- InAlO3 (space group Pm-3m), at 4 GPa: PBEsol average volume per atom 9.8 Å³ per atom
- MgCoO2 (space group Cm), -1% biaxial strain parallel to (100): PBE average volume per atom 11.8 Å³ per atom
- NbW2 (space group I4/mmm), -0.8% biaxial strain parallel to (001): PBE average volume per atom 16.5 Å³ per atom
- Cd2AsI (space group R3m): PET-OMat-S+D3(BJ) (machine-learned potential) average volume per atom 33.0 Å³ per atom
- L10 FePt (space group P4/mmm): r²SCAN average volume per atom 13.9 Å³ per atom [observed: volume = 13.70 Å³/atom (diffraction)]
- 1T-tantalum diselenide: r2SCAN+rVV10 average volume per atom 22.1 Å³ per atom [observed: TaSe2 (P63/mmc): volume = 21.67 Å³/atom (diffraction)]
- BiTaS2 (space group R-3m): PBE average volume per atom 20.5 Å³ per atom
- alpha-Zr (space group P63/mmc): rSCAN average volume per atom 23.4 Å³ per atom [observed: volume = 23.28 Å³/atom (diffraction)]
- anatase titanium dioxide (space group I41/amd), +1% biaxial strain parallel to (001): GFN1-xTB (tight binding) average volume per atom 10.2 Å³ per atom [observed: unstrained TiO2 (I41/amd): volume = 11.36 Å³/atom (diffraction)]
- BaHgF2Cl2 (space group R-3m): PBE+D4 average volume per atom 26.1 Å³ per atom
- HgZnSeTe (space group P2), -1.5% biaxial strain in the (001) plane: PBEsol average volume per atom 24.7 Å³ per atom
- TiGeSi2N4O2 (space group P1), +2.4% uniaxial strain along [010]: PBEsol average volume per atom 13.4 Å³ per atom
- SnWO5 (space group Cc), external pressure of 6 GPa: r²SCAN average volume per atom 11.5 Å³ per atom
- Ge2BiSb3Te8 (space group Pm): PBEsol average volume per atom 29.3 Å³ per atom
- tetragonal hafnium oxide, -3% biaxial strain parallel to (001): MACE-MPA-0 (machine-learned potential) average volume per atom 10.7 Å³ per atom [observed: unstrained HfO2 (P21/c): volume = 11.53 Å³/atom (diffraction)]
- ordered Hf0.5Ti0.5S2 (space group Pmmn): PBEsol average volume per atom 21.9 Å³ per atom
- Ce3In (space group Pm-3m): PET-OMat-S (machine-learned potential) average volume per atom 28.3 Å³ per atom
- Zn2AsBr (space group P3m1): PBEsol average volume per atom 24.9 Å³ per atom
- PbSiCSn (space group P3m1), external pressure of 1.5 GPa: rev-vdW-DF2 average volume per atom 20.9 Å³ per atom
- Co3NiSi8 (space group C2/m), -1% biaxial strain parallel to (001): SevenNet-0 (machine-learned potential) average volume per atom 12.9 Å³ per atom
- rock-salt lithium chloride (space group Fm-3m), external pressure of 6 GPa: r²SCAN average volume per atom 14.6 Å³ per atom [observed: LiCl (Fm-3m) at ambient pressure: volume = 17.00 Å³/atom (diffraction)]
- TlAsI4 (space group Cmmm): revPBE+D3(BJ) average volume per atom 41.4 Å³ per atom
- ordered Zr2Al0.5In0.5N (space group P-6m2): PBEsol average volume per atom 16.6 Å³ per atom
- ordered PdGe0.5Si0.5 (space group P21): PET-OMat-S (machine-learned potential) average volume per atom 15.5 Å³ per atom